1. Mn3Sn (space group P63/mmc), +1.6% biaxial strain in the (0001) plane, other dimensions held: PBEsol largest local spin magnetic moment μ_spin 1.644 μB, E(ε) − E(0) 8.083 meV per atom, half-trace of the in-plane stress tensor (compression negative) 5.886 GPa [observed: unstrained Mn3Sn (P63/mmc): ordered moment = 3 μB (for Mn, by neutron diffraction)]
2. YGdO₃ (space group #156): PBE0 largest local spin magnetic moment μ_spin 6.840 μB
3. Ba2La2Cr4O11 (space group Cmmm): PBE+U largest local spin magnetic moment μ_spin 2.890 μB
4. Mn₂YbSb₂ (space group #164): WC largest local spin magnetic moment μ_spin 3.596 μB [observed: ordered moment = 3.6 μB (trigonal CaAl2Si2-type, for Mn, neutron diffraction)]
5. V₂Rb₂O₃F₂ (space group #12): PBE+U largest local spin magnetic moment μ_spin 1.840 μB
6. FeMgO₂ (space group #47): LDA largest local spin magnetic moment μ_spin 3.258 μB
7. ZnCo₃F₈ (space group #10), +3% [010] uniaxial strain: PBEsol largest local spin magnetic moment μ_spin 2.629 μB
8. Sn₆Fe₆Gd (space group #191): PBE+U largest local spin magnetic moment μ_spin 7.000 μB
9. Fe₂CaS₄ (space group #141), under an applied pressure of 9 GPa: HSEsol largest local spin magnetic moment μ_spin 1.199 μB
10. MnBaP₂O₇ (space group #2): r2SCAN largest local spin magnetic moment μ_spin 4.570 μB
11. VLi₂NaF₆ (space group #14): PBE+U largest local spin magnetic moment μ_spin 1.900 μB
12. SbMnO₃ (space group #107): vdW-DF-cx largest local spin magnetic moment μ_spin 3.239 μB
13. VTi₂HfO₈ (space group #47): r2SCAN largest local spin magnetic moment μ_spin 1.023 μB
14. NiCr₃O₆ (space group #146): PBE (remark: not the ground state) largest local spin magnetic moment μ_spin 2.689 μB
15. SnRuSr₂O₆ (space group #87), under an applied pressure of 2.5 GPa: HSE06 largest local spin magnetic moment μ_spin 1.193 μB
16. RuLaBa₂O₆ (space group #2): LAK largest local spin magnetic moment μ_spin 2.111 μB [observed: ordered moment = 1.96 μB (powder, for Ru, neutron diffraction)]
17. NiBr₃ (space group #148), at the lattice parameters of CrBr₃: rev-vdW-DF2 largest local spin magnetic moment μ_spin 0.652 μB
18. ScLaBiFeO6 (space group R3), +0.8% biaxial strain in the (0001) plane: PBE largest local spin magnetic moment μ_spin 4.127 μB
19. LiMnO₂ (lithium manganese(III) oxide) (space group #2), biaxial ε∥ = -1.5%, (001) plane: HSE06 largest local spin magnetic moment μ_spin 3.701 μB [observed: unstrained LiMnO2 (Pmmn): ordered moment = 3.69 μB (for Mn, 11 K, neutron powder diffraction)]
20. KMoIn2F6 (space group Fm-3m): PBE largest local spin magnetic moment μ_spin 2.524 μB
21. Fe₂TiHfH₂ (space group #38), biaxial ε∥ = -1.6%, (001) plane: PBE (remark: doubtful) largest local spin magnetic moment μ_spin 0.266 μB
22. KTl2MnF6 (space group P-1): r2SCAN largest local spin magnetic moment μ_spin 3.750 μB
23. IrNa₄O₄ (space group #87), -3.6% [110] uniaxial strain: PW91 largest local spin magnetic moment μ_spin 1.399 μB
24. Mn₂Sr₂Ba₂O₇ (space group #14): PBE+U largest local spin magnetic moment μ_spin 3.810 μB
25. Cr4CN3 (space group Pmmm): PBEsol (remark: doubtful) largest local spin magnetic moment μ_spin 1.886 μB
26. Cr₂Cs₄S₅ (space group #8): r2SCAN largest local spin magnetic moment μ_spin 2.575 μB
27. Mg3CuO4 (space group Pm-3m), on the lattice of Mg3CdO4: PBEsol largest local spin magnetic moment μ_spin 0.001 μB, VRH Poisson's ratio 0.220, polycrystalline P-wave velocity 6.648 km/s, S-wave velocity of the polycrystalline material 3.981 km/s, Debye temperature from elastic constants 596.4 K
28. FeLiNO₄ (space group #62): PBEsol (remark: not the ground state) largest local spin magnetic moment μ_spin 3.288 μB
29. tetragonal europium orthovanadate (space group #141): r2SCAN largest local spin magnetic moment μ_spin 5.861 μB
30. MnBaAs (space group #19): PBE largest local spin magnetic moment μ_spin 3.520 μB
31. murashkoite (iron monophosphide): PBE largest local spin magnetic moment μ_spin 0.679 μB [observed: ordered moment = 0.41 μB (MnP type, for Fe, double helix)]
32. VSe (vanadium monoselenide) (space group #63), biaxial ε∥ = +3%, (001) plane: PBEsol largest local spin magnetic moment μ_spin 1.988 μB, E(ε) − E(0) 7.633 meV per atom, half-trace of the in-plane stress tensor (compression negative) 2.385 GPa